Calculated properties

PBE run on trigonal MnGeN2 (P3m1), (0001)-plane biaxial strain: -1% (remark: not the ground state) finished: a-axis length = 3.013 Å, c-axis lattice parameter = 5.659 Å, crystal density = 5.806 g/cm^3, average distance from each atom to its closest neighbor = 1.915 Å, min. N–1NN distance = 1.906 Å, distance from N to its farthest first-shell neighbor = 2.107 Å [observed: unstrained MnGeN2 (MgGeN2 type, orthorhombic, Pna21): density 5.15 g/cm³ (hydrostatic displacement in CCl4)]
PBEsol run on MgCdZnO3 (P3m1), +1% biaxial strain in the (0001) plane finished: a-axis length = 3.377 Å, c-axis lattice parameter = 16.16 Å, crystal density = 5.206 g/cm^3, average distance from each atom to its closest neighbor = 2.016 Å, min. Mg–1NN distance = 1.967 Å, distance from Mg to its farthest first-shell neighbor = 2.026 Å
PBEsol run on SnTiC2 (R-3m), at 1.5 GPa finished: a-axis length = 3.207 Å, c-axis lattice parameter = 15.51 Å, crystal density = 6.873 g/cm^3, average distance from each atom to its closest neighbor = 2.233 Å, min. C–1NN distance = 2.206 Å, distance from C to its farthest first-shell neighbor = 2.313 Å
rev-vdW-DF2 run on trigonal Ge2As2Te5 (P-3m1), (0001)-plane biaxial strain: +2.4% finished: a-axis length = 4.250 Å, c-axis lattice parameter = 16.24 Å, crystal density = 6.098 g/cm^3, average distance from each atom to its closest neighbor = 2.945 Å, min. As–1NN distance = 2.885 Å, distance from As to its farthest first-shell neighbor = 3.054 Å [observed: unstrained Ge2As2Te5 (trigonal, P-3m1): a = 4.084, c = 17.01 Å, density 6.3 g/cm³ (X-ray density)]
PBEsol run on tetragonal Ni6GaAl (P4/mmm), (001)-plane biaxial strain: -1.5% finished: a-axis length = 3.470 Å, c-axis lattice parameter = 7.185 Å, crystal density = 8.614 g/cm^3, average distance from each atom to its closest neighbor = 2.454 Å, min. Ga–1NN distance = 2.454 Å, distance from Ga to its farthest first-shell neighbor = 2.502 Å
r2SCAN run on rhombohedral KLuS2 (R-3m) finished: a-axis length = 3.952 Å, c-axis lattice parameter = 21.91 Å, crystal density = 4.678 g/cm^3, average distance from each atom to its closest neighbor = 2.821 Å, min. K–1NN distance = 3.167 Å, distance from K to its farthest first-shell neighbor = 3.167 Å [observed: a = 3.949 Å (X-ray diffraction)]
PBEsol run on trigonal Al6N5P (P3m1) finished: a-axis length = 3.203 Å, c-axis lattice parameter = 15.86 Å, crystal density = 3.098 g/cm^3, average distance from each atom to its closest neighbor = 1.932 Å
LDA run on Pb2SSe (P4/mmm), -2.4% biaxial strain in the (110) plane finished: a-axis length = 4.162 Å, c-axis lattice parameter = 5.797 Å, crystal density = 8.693 g/cm^3, average distance from each atom to its closest neighbor = 2.898 Å, min. Se–1NN distance = 2.898 Å, distance from Se to its farthest first-shell neighbor = 2.984 Å